Calculations on a neutral indium monovacancy (V(In)) (site 1 of 2) in ordered In0.5Ga0.5S0.75Te0.25 (No. 156) (32-atom supercell) with rVV10 (remark: doubtful) yield a net spin moment of the cell of 0.327 μB and a largest spin moment on one atom of 0.032 μB.
With SOGGA11, we obtain for a tin-for-lead substitution (Sn(Pb)) in I4 Na2 Pb1 (No. 65) (x_Sn = 25%) a calculated widest gap near the Fermi level of 2.830 eV and a calculated gap between filled and empty levels of 2.830 eV.
With r2SCAN meta-GGA, we obtain for a neutral tin monovacancy (V(Sn)) (site 1 of 3) in Hf1 S8 Sn3 (No. 6) (relative to the pure elements, supercell of 24 atoms) (remark: doubtful: it includes the strain energy of another functional's geometry) a defect formation energy of 4.5 eV.
Calculations on Ca1 Ga2 Ni2 (No. 139) with r2SCAN meta-GGA yield a lattice constant a of 4.098 Å and a lattice constant c of 9.781 Å.
Calculations on the Al1 F5 V1(0 0 1) surface (No. 71) (film 7.6 angstroms in thickness) with HSEsol yield an electron affinity of 3.9 eV.
With DFT-LDA, we obtain for the N3 Zr4(1 0 0) surface (No. 139) (film 4.5 angstroms in thickness) a density of states within about 0.2 eV of the Fermi level of 0.394 states/eV per atom.
With HSE06 hybrid DFT, we obtain for wurtzite zinc telluride a calculated band gap of 2.3 eV. When ZnTe (P63mc) is measured, the band gap is 2.3 eV (nanostructure, micro-photoluminescence of single nanowires at room temperature).
With MS1, we obtain for the Hf1 Ni8(1 0 0) surface (No. 139) (film 7.6 angstroms in thickness) a density of states within about 0.2 eV of the Fermi level of 0.686 states/eV per atom, a spin polarisation near the Fermi level of -59.43 % and a largest spin moment on one atom of 0.994 μB.
Calculations on NdAsO4 (I41/a) with r2SCAN meta-GGA yield a volume of 13 Å³ per atom.
Calculations on a nanosheet of vanadium oxydibromide (No. 71) (1L nanosheet) with r²SCAN+rVV10 yield a cleavage energy of 0.3 J/m².
Calculations on the Na1 Po1 Se2(1 0 1) surface (No. 141) (film 10.7 angstroms in thickness) with HSE06 hybrid DFT (remark: doubtful: it includes the strain energy of another functional's geometry) yield a surface energy of 0.2 J/m².
With DFT (PBEsol), we obtain for a germanium-for-silicon substitution (Ge(Si)) (site 3 of 3) in Au5 Ca4 Si3 (No. 8) (site fraction 1/9) a substitution energy of -0.1 eV.
Calculations on K2 S2 Se2 Sr1 Zn2 (No. 8) with HSE06 hybrid DFT yield an energy of mixing from K2SrZn2S4 and K2SrZn2Se4 in the C2/m structure of 4.418 meV/atom.
Calculations on As substituting for S (site 2 of 2) in Sr5S4Se (C2/m) (1 in 12) with TASK yield a net spin moment of the cell of 0.975 μB and a largest spin moment on one atom of 0.375 μB.
With DFT (PBEsol), we obtain for Hf1 Os1 P1 (No. 157) a density of states within about 0.4 eV of the Fermi level of 0.452 states/eV per atom.
Calculations on Li1 Pb1 Rh1 Ti1 (No. 216) with WC yield a calculated band gap of 1.0 eV.